First-principles data

| Crystal | Symmetry | Method | Remark | Result | observed |
|---|---|---|---|---|---|
| HgZn2S3 | Cc | r²SCAN | - | lattice thermal conductivity along a at 300 K by the Boltzmann equation in r2SCAN 2.28 W/(m K); lattice thermal conductivity along b at 300 K by the Boltzmann equation in r2SCAN 1.67 W/(m K); lattice thermal conductivity along c at 300 K by the Boltzmann equation in r2SCAN 2.47 W/(m K); free path beyond which half of the heat is carried at 300 K by the Boltzmann equation in r2SCAN 59.7 nm; mean lattice thermal conductivity with one isotope of each element at 300 K by the Boltzmann equation in r2SCAN 2.14 W/(m K); share of the heat-carrying phonons' scattering that is by four-phonon collisions at 300 K by the Boltzmann equation in r2SCAN 25.3 % | - |
| BaCa2MgSi2O8 | P-3 | r²SCAN | - | lattice thermal conductivity along a at 300 K by the Boltzmann equation in r2SCAN 3.11 W/(m K); lattice thermal conductivity along b at 300 K by the Boltzmann equation in r2SCAN 3.11 W/(m K); lattice thermal conductivity along c at 300 K by the Boltzmann equation in r2SCAN 3.67 W/(m K); free path beyond which half of the heat is carried at 300 K by the Boltzmann equation in r2SCAN 10.8 nm; mean lattice thermal conductivity with one isotope of each element at 300 K by the Boltzmann equation in r2SCAN 3.33 W/(m K); share of the heat-carrying phonons' scattering that is by four-phonon collisions at 300 K by the Boltzmann equation in r2SCAN 14.7 % | - |
| K3OI | Pm-3m | r²SCAN | - | lattice thermal conductivity along a at 300 K by the Boltzmann equation in r2SCAN 0.86 W/(m K); lattice thermal conductivity along b at 300 K by the Boltzmann equation in r2SCAN 0.86 W/(m K); lattice thermal conductivity along c at 300 K by the Boltzmann equation in r2SCAN 0.86 W/(m K); free path beyond which half of the heat is carried at 300 K by the Boltzmann equation in r2SCAN 2.8 nm; mean lattice thermal conductivity with one isotope of each element at 300 K by the Boltzmann equation in r2SCAN 0.86 W/(m K); share of the heat-carrying phonons' scattering that is by four-phonon collisions at 300 K by the Boltzmann equation in r2SCAN 25.3 % | - |
| ZrSe3 | P21/m | r²SCAN+rVV10 | - | lattice thermal conductivity along a at 300 K by the Boltzmann equation in r2SCAN 4.59 W/(m K); lattice thermal conductivity along b at 300 K by the Boltzmann equation in r2SCAN 7.98 W/(m K); lattice thermal conductivity along c at 300 K by the Boltzmann equation in r2SCAN 0.99 W/(m K); free path beyond which half of the heat is carried at 300 K by the Boltzmann equation in r2SCAN 33.5 nm; mean lattice thermal conductivity with one isotope of each element at 300 K by the Boltzmann equation in r2SCAN 4.58 W/(m K); share of the heat-carrying phonons' scattering that is by four-phonon collisions at 300 K by the Boltzmann equation in r2SCAN 12.2 % | thermal conductivity 5.4 W/(m K) (polycrystal, 82% dense, 300 K, PPMS) |
| BaGe2O5 | Cmce | r²SCAN | - | lattice thermal conductivity along a at 300 K by the Boltzmann equation in r2SCAN 6.53 W/(m K); lattice thermal conductivity along b at 300 K by the Boltzmann equation in r2SCAN 5.24 W/(m K); lattice thermal conductivity along c at 300 K by the Boltzmann equation in r2SCAN 2.40 W/(m K); free path beyond which half of the heat is carried at 300 K by the Boltzmann equation in r2SCAN 37.0 nm; mean lattice thermal conductivity with one isotope of each element at 300 K by the Boltzmann equation in r2SCAN 4.76 W/(m K); share of the heat-carrying phonons' scattering that is by four-phonon collisions at 300 K by the Boltzmann equation in r2SCAN 5.0 % | - |
| AgCuCdSiSe4 | I-4 | r²SCAN | - | lattice thermal conductivity along a at 300 K by the Boltzmann equation in r2SCAN 1.22 W/(m K); lattice thermal conductivity along b at 300 K by the Boltzmann equation in r2SCAN 1.22 W/(m K); lattice thermal conductivity along c at 300 K by the Boltzmann equation in r2SCAN 1.01 W/(m K); free path beyond which half of the heat is carried at 300 K by the Boltzmann equation in r2SCAN 45.4 nm; mean lattice thermal conductivity with one isotope of each element at 300 K by the Boltzmann equation in r2SCAN 1.16 W/(m K); share of the heat-carrying phonons' scattering that is by four-phonon collisions at 300 K by the Boltzmann equation in r2SCAN 22.0 % | - |
| FeTiTe | F-43m | r²SCAN | - | lattice thermal conductivity along a at 300 K by the Boltzmann equation in r2SCAN 24.16 W/(m K); lattice thermal conductivity along b at 300 K by the Boltzmann equation in r2SCAN 24.16 W/(m K); lattice thermal conductivity along c at 300 K by the Boltzmann equation in r2SCAN 24.16 W/(m K); free path beyond which half of the heat is carried at 300 K by the Boltzmann equation in r2SCAN 66.2 nm; mean lattice thermal conductivity with one isotope of each element at 300 K by the Boltzmann equation in r2SCAN 25.68 W/(m K); share of the heat-carrying phonons' scattering that is by four-phonon collisions at 300 K by the Boltzmann equation in r2SCAN 2.7 % | - |
| GaAlSb2 | R3m | r²SCAN | - | lattice thermal conductivity along a at 300 K by the Boltzmann equation in r2SCAN 42.01 W/(m K); lattice thermal conductivity along b at 300 K by the Boltzmann equation in r2SCAN 42.01 W/(m K); lattice thermal conductivity along c at 300 K by the Boltzmann equation in r2SCAN 38.55 W/(m K); free path beyond which half of the heat is carried at 300 K by the Boltzmann equation in r2SCAN 850.3 nm; mean lattice thermal conductivity with one isotope of each element at 300 K by the Boltzmann equation in r2SCAN 41.77 W/(m K); share of the heat-carrying phonons' scattering that is by four-phonon collisions at 300 K by the Boltzmann equation in r2SCAN 16.8 % | - |
| Hf6PtC4 | Cmcm | r²SCAN | without scattering by electrons; metallic, and in good metals electrons carry most of the heat; the lattice part leaves out scattering by electrons, so may be too high | lattice thermal conductivity along a at 300 K by the Boltzmann equation in r2SCAN 20.40 W/(m K); lattice thermal conductivity along b at 300 K by the Boltzmann equation in r2SCAN 12.76 W/(m K); lattice thermal conductivity along c at 300 K by the Boltzmann equation in r2SCAN 8.40 W/(m K); mean lattice thermal conductivity with one isotope of each element at 300 K by the Boltzmann equation in r2SCAN 14.57 W/(m K); lattice thermal conductivity in its best direction at 300 K by the Boltzmann equation in r2SCAN 20.40 W/(m K) | - |
| CsNdCdTe3 | Cmcm | r²SCAN+rVV10 | - | lattice thermal conductivity along a at 300 K by the Boltzmann equation in r2SCAN 1.41 W/(m K); lattice thermal conductivity along b at 300 K by the Boltzmann equation in r2SCAN 0.40 W/(m K); lattice thermal conductivity along c at 300 K by the Boltzmann equation in r2SCAN 0.91 W/(m K); free path beyond which half of the heat is carried at 300 K by the Boltzmann equation in r2SCAN 14.0 nm; mean lattice thermal conductivity with one isotope of each element at 300 K by the Boltzmann equation in r2SCAN 0.91 W/(m K); share of the heat-carrying phonons' scattering that is by four-phonon collisions at 300 K by the Boltzmann equation in r2SCAN 13.3 % | - |
| HoGaO3 | Pnma | r²SCAN | - | lattice thermal conductivity along a at 300 K by the Boltzmann equation in r2SCAN 6.68 W/(m K); lattice thermal conductivity along b at 300 K by the Boltzmann equation in r2SCAN 7.04 W/(m K); lattice thermal conductivity along c at 300 K by the Boltzmann equation in r2SCAN 7.22 W/(m K); free path beyond which half of the heat is carried at 300 K by the Boltzmann equation in r2SCAN 52.9 nm; mean lattice thermal conductivity with one isotope of each element at 300 K by the Boltzmann equation in r2SCAN 7.01 W/(m K); share of the heat-carrying phonons' scattering that is by four-phonon collisions at 300 K by the Boltzmann equation in r2SCAN 7.0 % | - |
| NaNiIO6 | P312 | r²SCAN | - | lattice thermal conductivity along a at 300 K by the Boltzmann equation in r2SCAN 18.77 W/(m K); lattice thermal conductivity along b at 300 K by the Boltzmann equation in r2SCAN 18.77 W/(m K); lattice thermal conductivity along c at 300 K by the Boltzmann equation in r2SCAN 1.60 W/(m K); free path beyond which half of the heat is carried at 300 K by the Boltzmann equation in r2SCAN 40.7 nm; mean lattice thermal conductivity with one isotope of each element at 300 K by the Boltzmann equation in r2SCAN 13.13 W/(m K); share of the heat-carrying phonons' scattering that is by four-phonon collisions at 300 K by the Boltzmann equation in r2SCAN 10.8 % | - |